Calculated properties

Task: estimate the HSE06 result for a freestanding sheet of rhombohedral ordered AlTe₀.₅Se₀.₅ (R3m) (1 layer thick) (remark: doubtful).
Answer: electron affinity 3.42 eV

Task: estimate the HSE06@PBE result for cubic BaSnO3 (Pm-3m).
Answer: theoretical widest gap near the Fermi level 2.612 eV and theoretical gap between filled and empty levels 2.612 eV
When it is measured, the band gap is 2.95 eV (cubic perovskite, single crystal, optical transmission).

Q: What does r2SCAN give for a tellurium dopant on an arsenic site (8-fold site) in tetragonal RbZn₄As₃ (P4/mmm) (1 of 12 replaced)?
A: The theoretical gap between filled and empty levels is 0.000 eV.

Q: What does PBE give for SnSiGe2S8 (C2)?
A: The mean electron effective mass is 0.50 electron masses.

Task: estimate the optB86b-vdW result for a freestanding sheet of 1T-titanium diselenide (2-layer slab).
Answer: density of states within about 0.2 eV of the Fermi level 0.285 states/eV per atom

Q: What does PBEsol give for a (110) slab of NaCl-type lithium iodide (slab thickness = 12.8 Å)?
A: The electron affinity is 2.07 eV.
Measurements on LiI (Fm-3m) find an electron affinity of 1.4 eV.

Task: estimate the MACE-MPA-0 (machine-learned potential) result for Cd2Hg3Se2Te3 (Imm2).
Answer: volume 34.4 Å³ per atom

Task: estimate the PBE+D3(BJ) result for the (11-20) surface of Sn4C3Ge (R3m) (9.4 Å film) (remark: doubtful).
Answer: work function 4.53 eV